Calculated properties

Compound & Symmetry & Case & experiment & Theory & Remark & Result \\
\hline
GeHf$_5$N$_8$ & Pm & - & - & PBE & - & lowest q = 0 optical phonon frequency ν$_{opt}$ (minus sign if imaginary) 74.62 cm⁻¹; average electronic part of the relative permittivity 6.579; long-wavelength index of refraction (isotropic average) 2.565 \\
Hf$_2$N$_2$O & C2/c & -3% biaxial strain in the (001) plane & - & r²SCAN & - & m$_e$* 0.74 m₀ \\
RuO$_2$ & P4$_2$/mnm & - & a = 4.497, c = 3.105 Å (rutile), density = 6970 kg/m³ (tetragonal, 298 K) & PBEsol & - & unit-cell edge length a 4.469 Å; length of lattice vector c 3.093 Å; theoretical density 7.155 g/cm3; mean nearest-neighbour distance 1.934 Å; minimum distance from Ru to its nearest neighbors 1.934 Å; d$_{max}$ from Ru to its first coordination shell 1.973 Å \\
CuNbO3 & R-3c & - & - & RPBE & doubtful & orientationally averaged effective hole mass (harmonic average) 2.353 m₀ \\
HfSnS3O & Cm & +2.4% uniaxial strain along [010] & - & r²SCAN & - & unit-cell edge length a 8.097 Å; b-axis lattice constant 8.681 Å; length of lattice vector c 7.250 Å; theoretical density 5.354 g/cm3; mean nearest-neighbour distance 2.240 Å; minimum distance from Hf to its nearest neighbors 1.917 Å \\
L10 NiCu & P4/mmm & - & - & PBEsol & - & unit-cell edge length a 2.464 Å; length of lattice vector c 3.546 Å; theoretical density 9.430 g/cm3; mean nearest-neighbour distance 2.464 Å \\
trigonal IrTe$_2$ & - & - & - & PBE & doubtful: it includes the strain energy of another functional's geometry & ΔE$_f$ -0.2 eV per atom \\
SnSi$_5$C$_6$ & P3m1 & +2.4% biaxial strain in the (0001) plane, other dimensions held & - & PBE & - & calculated lowest direct band-gap energy E$_{dir}$ 2.608 eV \\
ordered CuSn$_{0.5}$Ge$_{0.5}$O$_3$ & R3 & at 4 GPa & - & PBE+D3(BJ) & - & magnetic moment per atom 0.2 μB per atom \\
LaAlO$_3$ & I4/mcm & - & - & PBEsol & without LO-TO splitting & highest optical phonon frequency at Γ 756 cm⁻¹ \\
ordered In$_{0.4}$Al$_{0.6}$As & R3m & +3% biaxial strain in the (0001) plane & - & LAK & - & average volume per atom 27 A^3/atom \\
tetragonal SrZrO$_3$ & - & - & SrZrO3 (Pnma): formation enthalpy = -1767.3 kJ/mol (298 K) & PBE & - & ΔE$_f$ -3.3 eV per atom \\
HfSiC2 & P3m1 & - & - & PET-OMAD-S (machine-learned potential) & - & lowest q = 0 optical phonon frequency ν$_{opt}$ (minus sign if imaginary) 12.36 cm⁻¹ \\
Si2CGe & P3m1 & - & - & PBEsol & - & density of electronic states g(E) within roughly 0.4 eV on either side of the Fermi level 0.196 states/eV per atom \\
Cu$_2$O & Pn$\bar{3}$m & - & volume = 12.97 Å³/atom (diffraction) & PBE & - & average volume per atom 13 A^3/atom \\
Ti3GeO8 & Cm & +1.5% biaxial strain in the (100) plane & - & rigid-ion Morse (force field) & - & average volume per atom 11 A^3/atom \\